When ZrSiC2 in P3m1, no. 156 is calculated with GGA-PBEsol, the directional harmonic mean hole mass ⟨1/m_h*⟩⁻¹ is 0.712 mₑ.
As measured, PVO4 (Cmcm) has a volume of 10.65 Å³/atom (diffraction). When orthorhombic PVO4 in Cmcm, no. 63 (spins ferromagnetic) is calculated with GGA-PBEsol, the V/N is 10.6 Å^3/atom.
When BaAlSiH in P3m1, no. 156 (+1% biaxial strain in the (10-10) plane) is calculated with GW (G₀W₀@PBE) (remark: doubtful: the step to a band edge, which was taken from another method's bands, may not hold here), the calculated lowest direct bandgap is 1.568 eV.
We ran LAK on Sr2RuPbO6 in I4/m (remark: doubtful: it includes the strain energy of another functional's geometry) and found that its formation energy is -2.04 eV per atom.
We ran GGA-PBEsol on ordered Ga0.875Al0.125Sb in Pmm2, no. 25 (-0.8% biaxial strain in the (001) plane) and found that its first-shell Sb bond distance (max.) is 2.658 angstrom and its strain along the (001) plane normal is 0.744 %.
When Sc2FeAlO6 in Fm-3m is calculated with GGA-PBE, the V/N is 9.8 Å^3/atom.
When ordered In0.5Ga0.5P0.75As0.25 in Pm, no. 6 is calculated with r²SCAN, the calculated lowest direct bandgap is 1.016 eV.
We ran MACE-MPA-0 (machine-learned potential) on In2AuSb in F-43m, no. 216 and found that its lowest zone-center optical phonon frequency (negative if imaginary) is 33.53 cm-1.
When Ba3Ti2PbO9 in Amm2, no. 38 (at 4 GPa) is calculated with GGA-PBE, the calculated electronic band gap is 1.40 eV.
When ordered MgSn0.5Ge0.5N2 in Pc, no. 7 (+2% uniaxial strain along [001], other dimensions held) is calculated with HSE06@PBE, the calculated electronic band gap is 2.88 eV.
In the lab, unstrained TiCu (P4/nmm) shows a volume of 14.22 Å³/atom (diffraction). When B11 TiCu (-0.5% biaxial strain in the (100) plane) is calculated with GGA-PBEsol, the V/N is 13.8 Å^3/atom.
When Mn2Cu7P3 in P-3c1 is calculated with GGA-PBE, the unit-cell edge length a is 6.928 angstrom and the lattice constant c is 7.316 angstrom.
When LaAgO2 in P6_3/mmc, no. 194 (at 20 GPa) is calculated with BLYP (remark: without LO-TO splitting), the top zone-centre optical mode is 707 cm-1.
When Hf3Si3N8 in R3, no. 146 is calculated with MACE-MPA-0+D3(BJ) (machine-learned potential) (remark: without LO-TO splitting), the top zone-centre optical mode is 805 cm-1.
When ordered Sn0.25Ge0.75 in P3m1, no. 156 (+1% biaxial strain in the (11-20) plane) is calculated with r²SCAN, the density of electronic states g(E) within roughly 0.2 eV on either side of the Fermi level is 0.049 states/eV per atom, the total energy per atom referenced to zero strain is 1.963 meV/atom and the mean biaxial stress (tension positive) is 1.372 GPa.
When CoCuAl in F-43m is calculated with GGA-PBEsol, the density of electronic states g(E) within roughly 0.2 eV on either side of the Fermi level is 0.854 states/eV per atom, the average Fermi velocity is 2.992 10⁵ m/s, the max. atomic spin moment m_s is 0.000 μB and the spin polarization near the Fermi level is -39.14 %.
We ran GFN1-xTB (tight binding) on GaAl2P3 in I-4m2, no. 119 and found that its V/N is 21.8 Å^3/atom.
We ran CHGNet 0.3.0 (machine-learned potential) on TiMo5 in P4/mmm, no. 123 (+2% uniaxial strain along [100]) and found that its V/N is 15.9 Å^3/atom.
We ran GGA-PBEsol on InGaN2 in P3m1 (at 3 GPa) and found that its V/N is 13.1 Å^3/atom.
When Ga3In3As2Sb4 in Cm is calculated with HSEsol (remark: doubtful: the step to a band edge, which was taken from another method's bands, may not hold here), the calculated electronic band gap is 0.00 eV.
When Ca3In2N4 in C2/c, no. 15 is calculated with GGA-PBE, the V/N is 16.1 Å^3/atom.
Measurements on CdS (F-43m) find a highest zone-centre phonon of 246 cm⁻¹ (film, 4.1 nm, 100 K, in situ resonant Raman). When NaCl-type cadmium sulfide is calculated with AM05 (remark: without LO-TO splitting), the top zone-centre optical mode is 140 cm-1.
We ran rSCAN on D022 VNi3 in I4/mmm (at 6 GPa) and found that its density of electronic states g(E) within roughly 0.2 eV on either side of the Fermi level is 0.597 states/eV per atom and its average Fermi velocity is 2.986 10⁵ m/s.
When ordered Hf0.5Zr0.5NbN2 in Pmm2, no. 25 is calculated with r²SCAN, the V/N is 11.2 Å^3/atom.
When CdHgZnSe3 in P3m1 is calculated with PBEsol+D3(BJ), the formation energy is -0.39 eV per atom.
We ran GGA-PBE on Sb4PO4Cl in C2/m, no. 12 (remark: doubtful: the gap is so narrow that the bands may be crossed or inverted) and found that its calculated electronic band gap is 0.13 eV.
When CoAl2 in P-3m1 is calculated with GGA-PBE, the density of electronic states g(E) within roughly 0.2 eV on either side of the Fermi level is 0.586 states/eV per atom, the spin polarization near the Fermi level is -5.74 % and the max. atomic spin moment m_s is 0.512 μB.
We ran PET-OMat-S (machine-learned potential) on ThCr2Si2-type BaRh2As2 in I4/mmm and found that its V/N is 21.9 Å^3/atom.
We ran PBE+D3(BJ) on MgCu2SnS4 in I-4, no. 82 (+1.5% uniaxial strain along [001]) and found that its directional harmonic mean hole mass ⟨1/m_h*⟩⁻¹ is 0.337 mₑ.
We ran Stillinger-Weber (force field) on ordered CdS0.4Se0.4Te0.2 in I-4m2, no. 119 (at 2 GPa) and found that its V/N is 26.7 Å^3/atom.
When In4GaN2As3 in R3m, no. 160 is calculated with vdW-DF-C09, the V/N is 22.2 Å^3/atom.
We ran PET-OMat-S (machine-learned potential) on ZrSi5Ge6 in P3m1, no. 156 and found that its lowest zone-center optical phonon frequency (negative if imaginary) is -26.69 cm-1.